PET-OMAD-S+D3(BJ) (machine-learned potential) run on tungsten sulfide WS2 [P63/mmc, No. 194], -1.5% biaxial strain in the (0001) plane finished: atomic volume = 16.1 Å^3/atom [observed: unstrained WS2 (P63/mmc): volume 17.68 Å³/atom (diffraction)]
PBEsol run on L12 ScIr3 [Pm-3m] finished: atomic volume = 14.8 Å^3/atom
PBEsol run on ScAlN2 [R-3m], +1% uniaxial strain along [11-20] finished: atomic volume = 9.8 Å^3/atom
PBEsol run on hexagonal InNi2 finished: atomic volume = 13.5 Å^3/atom [observed: volume 13.56 Å³/atom (diffraction)]
GFN1-xTB (tight binding) run on ruthenium platinum nickel silicide RuPtNi6Si8 [Pm, No. 6] (remark: doubtful: it relaxed to a cell whose proportions differ from the given one's by over 8%) finished: atomic volume = 14.3 Å^3/atom
SevenNet-0 (machine-learned potential) run on indium aluminum oxide InAlO3 [Pm-3m, No. 221], at 6 GPa finished: atomic volume = 10.0 Å^3/atom
MACE-MPA-0 (machine-learned potential) run on omega-phase Ti, -0.8% biaxial strain in the (11-20) plane finished: atomic volume = 16.9 Å^3/atom [observed: unstrained Ti (P63/mmc): volume 17.64 Å³/atom (diffraction)]
SevenNet-l3i5 (machine-learned potential) run on GeSb2Te4 [R-3m, No. 166] finished: atomic volume = 30.6 Å^3/atom
SevenNet-0 (machine-learned potential) run on PtPdPI [P3m1, No. 156] finished: atomic volume = 19.9 Å^3/atom
MACE-MPA-0 (machine-learned potential) run on Hf-V-Ru compound Hf2VRu [P4/mmm, No. 123] finished: atomic volume = 17.6 Å^3/atom
PBE+D3 run on SrCdSi3 [I4mm] finished: atomic volume = 21.0 Å^3/atom
bond-order (force field) run on Cd6Se5Te [Cm, No. 8], +0.8% biaxial strain in the (100) plane finished: atomic volume = 28.8 Å^3/atom